Simulation summary

## ordered Sn₀.₇₅Si₀.₂₅O₂ (space group #65), P = 10 GPa
HSE results
calculated energy gap: 3.4 eV

## Ruddlesden-Popper SnSr₂O₄ (space group #139)
GGA-PBEsol results
calculated energy gap: 2.8 eV
experimental value: SnSr2O4 (Cmce): optical gap = 4.6 eV (roughly, at an unstated temperature, by optical absorption)

## Al2Se3 (space group Cc)
PBE0@PBE results
calculated energy gap: 3.6 eV
experimental value: band gap = 3.1 eV (α, monoclinic)

## SbIn (space group C2/m)
revPBE results
calculated energy gap: 0.0 eV
experimental value: SbIn (cubic, F-43m): band gap = 0.18 eV (300 K)

## AuMn2VO4 (space group Pmmm)
DFT-LDA results
calculated energy gap: 0.0 eV

## rhombohedral GeSe (space group R3m)
GGA-PBE results
calculated energy gap: 0.3 eV
experimental value: GeSe (orthorhombic distorted rocksalt, Pnma): band gap = 1.1 eV

## Zr2Se3S, sheet
DFT-LDA results
calculated energy gap: 0.3 eV

## 3R-MoS2 (space group R3m), +2.4% uniaxial strain along [11-20]
GW (G0W0@PBE) results
calculated energy gap: 1.1 eV

## AgLiNb2O6 (space group R3)
DFT-LDA results
calculated energy gap: 1.8 eV

## AlPO4 (space group I-4)
GGA-PBEsol results
calculated energy gap: 5.7 eV
experimental value: AlPO4 (phase not stated): optical gap = 8.1 eV

## trigonal Se (space group P3221), +1% biaxial strain in the (0001) plane
r2SCAN+rVV10 results
calculated energy gap: 1.1 eV
experimental value: unstrained Se (trigonal, P3121): band gap = 1.87 eV

## rock-salt CaS (space group Fm-3m)
GW (G0W0@LDA) results
calculated energy gap: 4.2 eV
experimental value: band gap = 4.4 eV